Bi2S3, sheet by HSE06@PBE -> calculated VBM–CBM gap 1.7 eV
rock-salt CZr (space group Fm-3m) by AM05 -> C44 155.4 GPa, Hill-averaged Poisson ratio 0.208, polycrystalline longitudinal elastic wave velocity vl 8.299 km s⁻¹, vt (polycrystal) 5.037 km s⁻¹, elastic Debye temperature θD 710.3 K [experimental value: C44 159.3 GPa (cubic, single crystal, 298 K), Poisson's ratio 0.192, longitudinal speed of sound 8.24 km/s (298 K), Debye temperature 699 K (experimental value quoted from Chang)]
hcp Ag (space group P6_3/mmc), +0.75% biaxial strain parallel to (11-20) by DFT (LDA) -> calculated VBM–CBM gap 0.0 eV [experimental value: unstrained Ag (Fm-3m): band gap 0 eV (a metal, no gap)]
trigonal MoReSSe3 (space group P3m1) by DFT (PBE) (remark: doubtful: it includes the strain energy of another functional's geometry) -> enthalpy of formation -0.4 eV per atom
trigonal gallium aluminum arsenide (GaAl2As3) (space group P3m1), -2.4% biaxial strain parallel to (0001) by DFT (PBEsol) -> average volume per atom 22 Å3/atom
TaHf2N3 (space group Cm) by DFT (r2SCAN) -> enthalpy of formation -1.5 eV per atom
monoclinic GeNiPtSi (space group Pm) by DFT (r2SCAN) -> density of electronic states g(E) within roughly 0.2 eV on either side of the Fermi level 0.233 states/eV per atom
half-Heusler GePtTi (space group F-43m), +2.4% strain along the [001] axis, no transverse cell relaxation by PET-OMAD-S (machine-learned potential) -> E_strain 6.198 meV/atom, uniaxial stress (tension positive) 4.767 GPa
orthorhombic platinum nickel silicide (PtNiSi2) (space group Pmc2_1), -1.6% biaxial strain parallel to (100) by DFT (PBE) -> average volume per atom 14 Å3/atom
rhombohedral Al5As2P3 (space group R3m), +1% [0001] uniaxial strain by DFT (PBE) -> lattice parameter a 3.948 Å, unit-cell parameter c 48.94 Å, D_calc 2.848 g/cm^3, mean nearest-neighbor separation 2.415 Å, shortest As–neighbor distance in the first coordination shell 2.447 Å, longest As–neighbour distance in the first coordination sphere 2.490 Å
orthorhombic barium strontium hafnium oxide (BaSrHf2O6) (space group Imm2) by HSE06@PBE -> calculated minimum direct energy gap 5.658 eV
C2CuN2Se2, ultrathin sheet by AM05 -> electron work function 5.4 eV